Computed values

1. CoPd [R-3m], +2.25% uniaxial strain along [0001], other dimensions held: GGA-PBEsol electronic density of states near the Fermi level (within about 0.2 eV) 1.190 states/eV per atom, mean magnitude of the group velocity on the Fermi surface 3.370 10⁵ m/s, degree of spin polarisation around EF -73.92 %, maximum atom-resolved spin moment 1.983 μ_B [experimental value: unstrained CoPd (alloy, Fm-3m): ordered moment 2 μB (for Co, neutron diffuse scattering)]
2. Sb2Se3, sheet: GGA-PBEsol VBM depth below vacuum 5.27 eV